Calculated properties

Formula  Space group  System  Functional  Remark  Result  experiment
AcRu2C2  Fddd  (111) surface  RPBE  -  DFT-RPBE adsorption energy E_ads of C 1.88 eV; DFT-RPBE adsorption energy E_ads of O -0.59 eV; RPBE adsorption energy of C relative to that of O 2.47 eV  -
OV⁰ in strained 3C-SiC with ε = (+2%, +2%, −1%)  -  -  ΔSCF r2SCAN  -  zero-phonon energy E_ZPL 0.9743 eV  -
tetragonal Mo₂B (101) surface  I4/mcm  -  r2SCAN+rVV10  -  work function 4.1 eV  -
SrCrO₄  P2₁/m  non-spin-polarized  r2SCAN+rVV10  -  cell volume per atom 14 Å^3/atom  SrCrO4 (P21/c): volume = 14.26 Å³/atom (diffraction)
MoS2: monolayer MoS2 with 2 Mo and 1 Pd added, structure 6117d0  -  -  Ours   (PBEsol)  -  energy referenced to the starting point 0.47 eV  -
Ra₂Sc₂O₅  Ima2  -  r2SCAN  -  magnetic moment 0.0 μB/atom  -
ZrSiSe  P4/nmm  -  r2SCAN  -  cell volume per atom 19 Å^3/atom  volume = 18.30 Å³/atom (diffraction)
YCuTe₂  R3̄m  -  r2SCAN  -  calculated minimum vertical gap between the valence and conduction bands 1.33 eV  -
Sr3Cu2As2F2  R-3m  -  r2SCAN  -  cell volume per atom 20 Å^3/atom  -
AcGaSi  P2₁3  -  r2SCAN  -  theoretical density 7.05 g/cc; cohesive energy 4.26 eV atom⁻¹; Fermi-level density of states 0.129 per eV per atom  -
550 °C-annealed GaP with an InP content of 20% and beryllium doping of 10^17.7 cm⁻³ (growth conditions: 850 °C, anion share 0.25, 10^−1 bar hydrogen)  -  -  VASP (PBEsol with hybrid band edges)  -  log₁₀ of the valence-band hole concentration in cm⁻³ 17.64; acceptor level E_A 0.0380 eV; common logarithm of the compensating charge per cubic centimetre 13.65; μ − μ_sat -0.569 eV  -
MgO: MgO with 1 C, 2 O, 1 Ti and 1 H added, and 1 Mg removed, in charge state +1, structure 2d89c4  -  -  Ours   (PBEsol)  -  energy referenced to the starting point 0.68 eV  -
ferroelastic Pb₃(PO₄)₂  -  -  vdW-DF3-opt2  -  magnetic moment 0.0 μB/atom  -
Y₂ThCu₄  Immm  -  r2SCAN  -  calculated band gap E_g 0.0 eV  -
Sm2Bi4O9  P21212  -  the free ion's multiplets  -  effective paramagnetic moment μ_eff of the isolated f-electron ion at 300 K 1.6 μB  -
post-titanite CaGe₂O₅  -  -  r2SCAN  -  E_form -2.3 eV atom⁻¹  -
H|Si2|H at +0.7% strain with 17×10¹² electrons per cm²  -  -  r2SCAN  -  bandgap Stark shift -6 meV; gate bias 2.40 V; capacitance-equivalent SiO₂ thickness 1.66 nm  -
Cu₂WS₄  P4̄2m  -  r2SCAN+rVV10  -  E_form -0.5 eV atom⁻¹  -
strained InP:Cd with N_Cd = 1×10¹³ cm⁻³ and ε = +0.3%  -  -  VASP (r2SCAN)  the next with an even envelope  separation from the next energy level 13.7 meV  -
Be  P6₃/mmc  -  r2SCAN  -  E_form 0.0 eV atom⁻¹  -
CuGaSe₂ doped to 10^19 cm⁻³ with lithium and prepared at a growth temperature of 600 °C, a copper share of 1 and an anion share of 1  -  -  VASP (PBEsol)  -  acceptor level E_A 0.0408 eV  -
V₃Zn₂Ga₂Al₅  P4mm  -  r2SCAN  -  theoretical density 5.45 g/cc; E_hull (compound itself excluded from the hull) 4 meV atom⁻¹; cohesive energy 3.65 eV atom⁻¹; Fermi-level density of states 0.29 per eV per atom  -
LaNi₄Hg  F4̄3m  -  the learned potential PET-OMATPES, at its own relaxed structure and not DFT's  -  volume after relaxation with a machine learning potential 15.16 Å^3/atom; ML-potential energy of formation for structures optimised with the same potential -0.189 eV atom⁻¹; MLIP energy above competing phases (MLIP-relaxed structures) 84 meV atom⁻¹  -
HfO2: polar orthorhombic HfO2 with 1 Al, 1 La and 1 O added, and 2 Hf removed, in charge state −2, structure 089126  -  -  Ours   (PBEsol)  -  energy referenced to the starting point 0.16 eV  -